First-principles data

Formula & Space group & System & Theory & Remark & Result & expt. \\
\hline
alpha-quartz GeO$_{2}$ & - & r2SCAN-optimized structure & diffusion Monte Carlo & - & cohesive energy 5.07 eV per atom & cohesive energy 4.9094 eV per atom (hexagonal, 0 K) \\
seligmannite AsCuPbS$_{3}$ & - & - & revPBE+D3 & - & formation energy -0.31 eV per atom & - \\
CdCr$_{2}$Se$_{4}$ spinel & - & - & r2SCANh & - & calculated least direct gap 1.72 eV & band gap 1.16 eV (20 K) \\
cubic perovskite KNbO$_{3}$ & - & - & B3LYP & - & elastic constant C33 405 GPa; elastic constant C44 103 GPa; elastic constant C66 103 GPa & C44 90 GPa (cubic, high-temperature cubic phase) \\
calcite-type CMgO$_{3}$ & - & - & revPBE+D3 & - & static dielectric constant 6.9 & static permittivity 8.1 (291 K, at 200 kHz) \\
BaSm2ZnO5 & Pnma & - & revPBE & of the electrons alone, at long wavelengths & refractive index 2.15; birefringence 0.0335 & - \\
monazite LaO$_{4}$P & - & r2SCAN-optimized structure & G₀W₀@HSE06 & - & calculated band gap 9.74 eV & band gap 8.7 eV \\
cubic LaOs$_{4}$Sb$_{12}$ & Im-3, No. 204 & - & optB86b-vdW & - & magnetic moment 0.00 μB per atom & - \\
monoclinic BiO$_{8}$Se$_{2}$V & P2$_{1}$/c, No. 14 & - & r²SCAN & - & cohesive energy 4.32 eV per atom & - \\
3R-CuGaO$_{2}$ & - & - & PBE+D3 & - & highest phonon at Γ with LO-TO splitting 727 cm⁻¹ & - \\
monoclinic BBr$_{3}$O$_{7}$Pb$_{7}$ & C2/c, No. 15 & - & HSE06 & - & formation energy -1.31 eV per atom & - \\
LaAl & Cmcm & - & B3LYP & - & formation energy -0.53 eV per atom & - \\
triclinic O$_{7}$Ti$_{4}$ & P-1, No. 2 & - & BEEF-vdW, with its ensemble's spread & - & formation energy -2.98 eV per atom & formation enthalpy -3404.5 kJ/mol (single crystal, 298.15 K, 3rd law equilibria) \\
rock-salt BrK & - & - & HSE06 & - & formation energy -1.90 eV per atom & formation enthalpy -393.8 kJ/mol, or -2.0407 eV/atom (B1, 298.15 K) \\
rock-salt ClNa & - & - & PBE0 & - & formation energy -1.95 eV per atom & formation enthalpy -411 kJ/mol (298 K, thermochemical table) \\
MoPt2-type Pt$_{2}$V & Immm, No. 71 & - & r²SCAN & - & lattice constant a 2.731 Å; lattice constant b 3.824 Å & a = 2.73, b = 3.8, c = 8.323 Å (diffraction, on the paper's own axes) \\
CdMoTeO$_6$ & P$\bar{4}$2$_1$m & - & optB86b-vdW & - & formation energy -1.63 eV per atom & - \\
hexagonal Ga$_{3}$Ge$_{2}$O$_{10}$Pr$_{3}$S$_{3}$ & P-62c, No. 190 & - & optB88-vdW & - & formation energy -2.30 eV per atom & - \\
gray As & R-3m & - & BEEF-vdW & it relaxed far from the starting structure & isotropic shear modulus 10.3 GPa; isotropic Young's modulus 25.4 GPa; isotropic Poisson's ratio 0.234; elastic constant C11 90.9 GPa; elastic constant C12 14.5 GPa; elastic constant C13 3.5 GPa & Young's modulus 75.8 GPa, C11 130 GPa (trigonal, single crystal, 298 K), C12 19.7 GPa (α-As), C13 64.3 GPa (trigonal, single crystal, 298 K) \\
monoclinic Cr$_{2}$K$_{3}$P$_{3}$S$_{12}$ & P2$_{1}$/c, No. 14 & - & revTPSS & it relaxed far from the starting structure & spin moment of Cr 2.63 μB & - \\
tetragonal scheelite BiO$_{4}$V & - & - & revPBE+D3 & of the electrons alone, at long wavelengths & refractive index 2.64; birefringence 0.218 & BiO4V (phase not stated): refractive index 2.45 (at 670 nm, mean index) \\
Ba3V2O8 & R-3m & - & HSE06 & - & calculated least direct gap 5.65 eV & band gap 3.8 eV (powder, diffuse reflectance) \\
Cu4O3 & I41/amd & - & r2SCAN+D4 & in its own antiferromagnetic order & magnetic moment 0.00 μB per atom & - \\
orthorhombic InLaO$_{3}$ & - & r2SCAN-optimized structure & r2SCAN with independent particles and HSE06's gap, where absorption reaches 1 per μm & - & calculated optical gap 4.74 eV & - \\
SeO2 & P42/mbc & - & r2SCANh & - & calculated band gap 4.97 eV & - \\
Fe2BP3O12 & P63/m & - & revTPSS & - & calculated band gap 1.63 eV & - \\
monoclinic B$_{4}$C & Cm, No. 8 & - & PBE+D3 & - & formation energy -0.10 eV per atom & B4C (R-3m): formation enthalpy -71.1 kJ/mol (298.15 K) \\
rock-salt SrTe & Fm-3m & - & PBEsol & - & lattice constant a 6.607 Å & a = 6.65 Å (rock salt) \\
trigonal As$_{2}$Mn$_{2}$Zn & P-3m1, No. 164 & - & revTPSS & - & volume 14.8 Å³ per atom & volume 19.13 Å³/atom (diffraction) \\
monoclinic P$_{2}$Se$_{6}$Sn$_{2}$ & P2$_{1}$/c, No. 14 & - & HSE06 & - & calculated band gap 1.94 eV & band gap 1.73 eV (single crystal) \\
MnP-type GePt & Pnma, No. 62 & - & HSE06 & - & volume 16.2 Å³ per atom & volume 16.14 Å³/atom (diffraction) \\
orthorhombic CKN & Pmmn, No. 59 & - & optB86b-vdW & - & lattice constant a 4.142 Å; lattice constant b 6.043 Å; lattice constant c 5.300 Å & a = 4.192 Å (5 K, neutron powder diffraction, on the paper's own axes) \\